Formula & Symmetry & System & Theory & Remark & Result & experiment \\
\hline
In2AlGaSe2Te2 & - & sheet & PBEsol & doubtful & electron affinity (EA) 4.46 eV & - \\
α-quartz SiO2 & P3121 & - & PBEsol & - & lowest zone-centre optic mode frequency (negative when imaginary) 121.5 cm⁻¹; relative permittivity ε$_{r}$ (electronic contribution, averaged over directions) 2.481; mean long-wavelength refractive index 1.575; n$_{e}$ − n$_{o}$ 0.009 & electronic permittivity = 2.4 (α-quartz), refractive index = 1.553 (quartz, at 589.3 nm, 293 K), size of the birefringence = 0.009 (quartz (amethyst), single crystal) \\
TiSSe & P-6m2 & - & PBE+D3(BJ) & doubtful & near-Fermi-level density of states (DOS, window half-width ≈ 0.2 eV) 0.357 states/eV per atom & - \\
cubic KCdF3 & Pm-3m & at 3 GPa & SevenNet-l3i5+D3(BJ) (machine-learned potential) & - & volume 16.7 Å^3/atom & KCdF3 (Pnma) at ambient pressure: volume = 16.13 Å³/atom (diffraction) \\
Ge$_{2}$MnNi$_{2}$ & Cmcm & +5.4% shear, axes [010] and [100] & PBE & - & magnetization M 0.74 μB per atom & - \\
B4N3P & Pmm2 & - & PBEsol & - & lowest zone-centre optic mode frequency (negative when imaginary) 322.4 cm⁻¹ & - \\
PtS$_{4}$Sn & C2/m & - & GLLB-SC & - & m$_{e}$* 0.42 mₑ & - \\
PtSi$_{2}$Ta & P4/mmm & - & PET-OMAD-S (machine-learned potential) & - & K$_{0}$ 205 GPa & - \\
Si$_{4}$TaV & C2/m & - & AM05 & doubtful: it includes the strain energy of another functional's geometry & ΔE$_{f}$ -0.55 eV/atom & - \\
HfMoN$_{2}$ & P$\bar{6}$m2 & - & PBE & - & elastic stiffness coefficient c$_{13}$ 151.9 GPa; elastic stiffness coefficient c$_{33}$ 618.8 GPa; elastic stiffness coefficient c$_{44}$ 172.9 GPa; polycrystalline Poisson's ratio ν (Hill average) 0.240; longitudinal wave speed c$_{L}$ in a polycrystal 6.818 km s⁻¹; transverse wave speed c$_{T}$ in a polycrystalline solid 3.988 km s⁻¹ & - \\
ordered In$_{0.5}$Ga$_{0.5}$As & P3m1 & (10$\bar{1}$0)-plane biaxial strain: -3%, cell clamped out of plane & PET-OMat-S (machine-learned potential) & - & E(ε) − E(0) 19.99 meV per atom; average in-plane stress (σ$_{xx}$ + σ$_{yy}$)/2 (tensile > 0) -4.352 GPa & - \\
NiRuW$_{4}$ & R$\bar{3}$m & - & SevenNet-l3i5 (machine-learned potential) & doubtful: it relaxed to a cell whose proportions differ from the given one's by over 8%; without LO-TO splitting & highest Γ-point phonon frequency 281 cm⁻¹ & - \\